According to PBE+D3(BJ), demicheleite-(Br) (BiSBr) (Pnma) (+1% biaxial strain in the (010) plane) has a volume of 27.1 Å³ per atom. Experimentally, unstrained BiSBr (Pnma) has a volume of 26.00 Å³/atom (diffraction).